{"compound": "GaSbSe₃", "system": "atomically thin sheet, +1% biaxial strain in its plane", "method": "DFT-PBE", "mean nearest-neighbour distance [Å]": 2.710, "vertical distance between the top and bottom atoms [Å]": 8.181, "shortest Se–neighbor distance in the first coordination shell [Å]": 2.641, "longest Se–X distance (X = first-shell neighbor) [Å]": 2.936}
{"compound": "In₅Bi₃", "space_group": "I4/mcm", "method": "DFT (r2SCAN)", "density of states within about 0.4 eV of the Fermi energy [states/eV per atom]": 0.473}
{"compound": "Cu6InSn", "space_group": "P4/mmm", "method": "DFT-PBE", "mass per unit volume [g/cm^3]": 8.783, "mean nearest-neighbour distance [Å]": 2.728, "a [Å]": 3.902, "cell parameter along the c axis [Å]": 7.635, "average distance from the Cu site to its 12 nearest neighbors [Å]": 2.739}
{"compound": "ordered Ga₀.₆Al₀.₄N", "space_group": "Imm2", "method": "HSE06@PBE", "calculated band gap E_g [eV]": 3.92, "experimental value": "Ga0.6Al0.4N (alloy, wurtzite, P63mc): band gap 4.22 eV (film, 295 K, optical transmission)"}
{"compound": "HfTiAs2Br2", "system": "sheet", "method": "PBE+U", "remark": "doubtful", "VBM depth below vacuum [eV]": 5.03}
{"compound": "Al5GaAs6", "space_group": "P31m", "method": "DFT-PBEsol", "calculated E_g^dir [eV]": 1.296}
{"compound": "NiCuIn", "space_group": "P3m1", "method": "SevenNet-0 (machine-learned potential)", "remark": "without LO-TO splitting", "top zone-centre optical mode [1/cm]": 260}
{"compound": "ScNiO3", "space_group": "R3", "method": "PET-OMat-S (machine-learned potential)", "lowest optical-branch frequency at the BZ center (negative for an imaginary mode) [1/cm]": 163.3}
{"compound": "TaTi₃Si₄", "space_group": "Pmmm", "system": "+4.5% biaxial strain in the (001) plane, other dimensions held", "method": "DFT-PBEsol", "density of states within about 0.2 eV of the Fermi energy [states/eV per atom]": 0.654, "E_strain [meV/atom]": 49.90, "average in-plane normal stress (+ tensile, − compressive) [GPa]": 11.21}
{"compound": "Mg₃GaAlO₆", "space_group": "R3m", "method": "r²SCAN+rVV10", "remark": "doubtful", "m_h* (harmonic average over directions) [m_0]": 4.091}
{"compound": "rutile VO2", "space_group": "P42/mnm", "system": "+2.4% biaxial strain in the (001) plane", "method": "DFT-PBEsol", "remark": "doubtful", "near-E_F spin polarization [%]": 70.11, "E_strain [meV/atom]": 14.30}
{"compound": "ordered Mg₀.₅Zn₀.₅O", "space_group": "I4₁/amd", "system": "+1% uniaxial strain along [100], other dimensions held", "method": "RPBE", "calculated E_g^dir [eV]": 3.193, "experimental value": "Mg0.5Zn0.5O (alloy, P63mc): band gap 4.5 eV (film)"}
{"compound": "ordered WSe₁.₅S₀.₅", "space_group": "Cm", "system": "+3% biaxial strain in the (100) plane", "method": "optB88-vdW", "m_h* (harmonic average over directions) [m_0]": 0.716, "E_strain [meV/atom]": 25.17, "average in-plane normal stress (+ tensile, − compressive) [GPa]": 6.238}
{"compound": "Bi₂FeAlO₆", "space_group": "C2/m", "method": "TPSS", "remark": "doubtful: it includes the strain energy of another functional's geometry", "heat of formation [eV per atom]": -1.64}
{"compound": "ordered Mn₃In₀.₅Ga₀.₅N", "space_group": "P4/mmm", "system": "-4.5% biaxial strain in the (001) plane, other dimensions held", "method": "MACE-MPA-0 (machine-learned potential)", "E_strain [meV/atom]": 49.75, "average in-plane normal stress (+ tensile, − compressive) [GPa]": -17.70}
{"compound": "HfZrTiGeO₈", "space_group": "I4̄", "system": "+1.5% uniaxial strain along [001], other dimensions held", "method": "DFT-PBEsol", "mean nearest-neighbour distance [Å]": 1.876, "shortest Ti–neighbor distance in the first coordination shell [Å]": 1.859, "longest Ti–X distance (X = first-shell neighbor) [Å]": 1.859}